PBE0+SOC run on LuAgSeTe (R-3m) finished: calculated band-gap energy = 2.36 eV
SG4 run on TaWRu (Amm2) finished: calculated band-gap energy = 0.00 eV
DD-r2SCANH run on rhombohedral ordered Mg0.75Zn0.25O (R-3m) finished: calculated band-gap energy = 6.74 eV
CAM-B3LYP run on monoclinic ordered Hf0.5Zr0.25Ti0.25S2 (Pm) finished: calculated band-gap energy = 3.95 eV
PBEsol run on AgCuIn2Te4 (I-4) (remark: doubtful: the gap is so narrow that the bands may be crossed or inverted) finished: calculated band-gap energy = 0.03 eV
LDA run on cristobalite-type AlPO4 (I-4), -2% (001) biaxial strain finished: calculated band-gap energy = 5.75 eV [expt.: unstrained AlPO4 (phase not stated): optical gap = 8.1 eV]
r2SCAN0 run on delafossite ScCuO2 (R-3m) finished: calculated band-gap energy = 4.62 eV [expt.: optical gap = 3.88 eV (3-layer polytype, powder, UV-vis absorption spectra)]
r2SCAN run on Pd, +1.6% (110) biaxial strain finished: calculated band-gap energy = 0.00 eV [expt.: unstrained Pd (Fm-3m): band gap = 0 eV (a metal, no gap)]
r2SCAN+rVV10 run on rhombohedral Ta4Cr (R-3m), cell parameters taken from V4Cr finished: calculated band-gap energy = 0.00 eV
ωB97X run on trigonal Te4As3PI4 (P3m1) finished: calculated band-gap energy = 4.81 eV
optB88-vdW run on trigonal NbTiPtSe6 (P3m1) finished: calculated band-gap energy = 0.00 eV
HSE06 run on Ga2Al3O8 (C2/m), -1% biaxial strain in the (010) plane finished: calculated band-gap energy = 0.00 eV
PBE0 run on cubic LiVOsGe (F-43m) finished: calculated band-gap energy = 1.55 eV
HSE06 run on wurtzite InP (P6_3mc), +0.5% axial strain in the [1-100] direction finished: calculated band-gap energy = 1.42 eV [expt.: InP (P63mc): band gap = 1.42 eV (nanostructure, 300 K, photoluminescence)]
HSE06 run on rhombohedral ordered Ga0.25Al0.75N (R-3m) finished: calculated band-gap energy = 4.56 eV [expt.: Ga0.25Al0.75N (alloy, wurtzite, P63mc): band gap = 5.25 eV (film, 300 K, deep-UV photoluminescence)]
HSE06 run on tetragonal ordered SrSe0.5Te0.5 (P4/mmm) finished: calculated band-gap energy = 2.70 eV
LDA run on orthorhombic Mg2BiAsO6 (Cmcm) finished: calculated band-gap energy = 3.45 eV
HSE06 run on rhombohedral SrTeO4 (R-3m) finished: calculated band-gap energy = 1.28 eV
HSE06 run on GeSb4STe6 (P-3m1) finished: calculated band-gap energy = 0.48 eV
GLLB-SC run on cubic CaAgRhH6 (F-43m), ε = +1.5% along [001], all other strain components zero finished: calculated band-gap energy = 4.10 eV
CAM-B3LYP run on Mg5SSe4 (I4/mmm), -0.75% biaxial strain in the (001) plane (remark: doubtful: the k-mesh, or the interpolation on it, may be too coarse) finished: calculated band-gap energy = 6.22 eV
r2SCAN run on orthorhombic HgSnBiP (I2_12_12_1) finished: calculated band-gap energy = 0.00 eV
HSE06 run on Heusler MnCo2Si (Fm-3m), +1% biaxial strain in the (001) plane, other dimensions held finished: calculated band-gap energy = 0.00 eV [expt.: unstrained MnCo2Si (full-Heusler, Fm-3m): band gap = 0 eV (metallic, no gap)]
HSE12 run on Al3InP3As (Pmm2) finished: calculated band-gap energy = 2.34 eV
HSE12s run on hexagonal ScTiN (P-6m2), cell parameters taken from ScZrN finished: calculated band-gap energy = 0.00 eV
mBJ run on rhombohedral ordered ZnS0.2Se0.8 (R3m) finished: calculated band-gap energy = 2.86 eV [expt.: ZnS0.2Se0.8 (P63mc): band gap = 2.84 eV (nanostructure, UV-vis absorption edge)]
PBEsol+D3 run on hexagonal BCl3 (P6_3/m), under 4 GPa finished: calculated band-gap energy = 3.63 eV
HSE06 run on m-ZrO2, under 15 GPa finished: calculated band-gap energy = 5.93 eV [expt.: ZrO2 (P21/c) at ambient pressure: band gap = 5.5 eV]
r2SCANh+SOC run on Cd4SnTe5 (R3m), on the lattice of Cd4ZnTe5 finished: calculated band-gap energy = 1.25 eV
PBE0 run on NaCl-type MgSe, under 1.5 GPa finished: calculated band-gap energy = 3.41 eV [expt.: MgSe (zinc blende, F-43m) at ambient pressure: band gap = 4.05 eV (300 K)]
HSE06 run on tetragonal Na2UO4 (I4/mmm) finished: calculated band-gap energy = 4.12 eV
PBEsol run on orthorhombic Ag4Si (Cmmm), cell parameters taken from Pd4Si finished: calculated band-gap energy = 0.00 eV